First-principles data

Sn3SiO8 [#3]
functional: HSE06@PBE
computed smallest direct gap: 3.485 eV

SnSi5C6 [P3m1], +4.5% uniaxial strain along [0001]
functional: HSE06@PBE
computed smallest direct gap: 2.573 eV

Sn2SiGeO8 [#1], biaxially strained by +1.6% in the (010) plane, cell otherwise fixed
functional: PBE0
computed smallest direct gap: 4.998 eV

CdHg2Te3 [#5], -0.75% uniaxial deformation along [100]
functional: DFT-PBEsol
computed smallest direct gap: 0.635 eV

WMoS4 [#6]
functional: GW (G0W0 from PBE)
computed smallest direct gap: 2.024 eV
observed: WMoS4 (alloy, P63/mmc): smallest direct gap = 1.85 eV (photoluminescence)

HfSi2C3 [P63mc]
functional: DFT-HSE06
computed smallest direct gap: 1.722 eV

SnCN2H5Br3 [Amm2], on the lattice of SnCN2H5I3
functional: HSE06@PBE
computed smallest direct gap: 2.450 eV

In2AlGaSSe3 [#156], +1.6% uniaxial deformation along [1-100]
functional: HSE06@PBE
computed smallest direct gap: 1.189 eV